## TlBiF₈ in P2₁, monoclinic
r²SCAN+rVV10 results
volume: 17 Å³ per atom

## CsCl-type TlI in Pm-3m
r²SCAN+rVV10 results
volume: 37 Å³ per atom
experiment: volume 36.99 Å³/atom (diffraction)

## LuCr₂Si₂ in I4/mmm, tetragonal
r²SCAN results
volume: 16 Å³ per atom

## Sc₂Rh₅B₂Te in P4/mbm, tetragonal
GGA-PBEsol results
volume: 14 Å³ per atom

## HfCdB in P-3m1, trigonal
r²SCAN results
volume: 16 Å³ per atom

## W₃B₂ in Cmmm, orthorhombic, nonmagnetic calculation
r²SCAN results
volume: 12 Å³ per atom

## NaCoS₂ in P-3m1, trigonal
GGA-PBE results
volume: 16 Å³ per atom

## BaTh₂Cu₆ in P6/mmm, hexagonal
r²SCAN results
volume: 21 Å³ per atom

## La₂TeF₄ in R-3m, rhombohedral
r²SCAN results
volume: 18 Å³ per atom

## Zr₄Nb₃C₃N₅ in Cm, monoclinic
r²SCAN results
volume: 12 Å³ per atom

## TbZrP₂ in R-3m, rhombohedral
r²SCAN results
volume: 20 Å³ per atom

## CaHoAl₆ in P-6m2, hexagonal
r²SCAN results
volume: 20 Å³ per atom